Simulation summary

monoclinic Ge4InBi3Te10 (space group Pm)
functional: LAK
remark: doubtful: the gap is so narrow that the bands may be inverted
conduction-band effective mass: 0.83 m_e

hexagonal WMoRu6 (space group P-6m2), (0001)-plane biaxial strain: +2%
functional: PET-OMat-S (machine-learned potential)
average volume per atom: 15 Å^3/atom

NaMnO2 (space group P2/c), -0.8% biaxial strain in the (010) plane
functional: GGA-PBEsol
magnetization M: 0.0 μB per atom

rhombohedral Fe6TeSe5 (space group R3), at 4 GPa
functional: GGA-PBE
largest local spin magnetic moment μ_spin: 2.643 μB

beta-TaNO, uniaxially strained by +2% along [100]
functional: GGA-PBE
unit cell dimension a: 5.108 Å
b: 5.042 Å
unit-cell parameter c: 5.212 Å
ρ_calc: 10.62 g/cm³
average nearest-neighbor distance ⟨dNN⟩: 2.042 Å
shortest O–neighbor distance in the first coordination shell: 2.031 Å
experiment: TaNO (baddeleyite (monoclinic), P21/c): a = 4.967, b = 5.035, c = 5.183 Å (300 K, powder XRD, on the paper's own axes)

SnNiBr4, 2D sheet
functional: GGA-PBEsol
remark: doubtful
vacuum work function: 5.6 eV

SrScIr4 (space group F-43m), +4.5% biaxial strain in the (001) plane
functional: SevenNet-l3i5 (machine-learned potential)
average volume per atom: 19 Å^3/atom

orthorhombic HfNiSi2 (space group Pmn2_1), (001)-plane biaxial strain: +0.5%
functional: GGA-PBEsol
DOS within ~0.2 eV of EF: 0.295 states/eV per atom
E_strained − E_unstrained: 0.665 meV/atom
mean in-plane normal stress in the tension-positive convention: 1.553 GPa

rhombohedral HfWCAl (space group R3m)
functional: GGA-PBEsol
ΔHf: -0.3 eV/atom

α-Sr2VO4
functional: LAK
DOS within ~0.2 eV of EF: 0.271 states/eV per atom
spin polarisation of the electronic states near the Fermi level: 98.48 %
largest local spin magnetic moment μ_spin: 0.994 μB

LaScAl2O6 (space group P21/c)
functional: GGA-PBEsol
average volume per atom: 12 Å^3/atom

rhombohedral Zr2Rh2BiSb (space group R3m), uniaxially strained by +1.5% along [0001]
functional: MACE-MPA-0 (machine-learned potential)
E_strained − E_unstrained: 2.536 meV/atom
uniaxial stress (tension positive): 2.505 GPa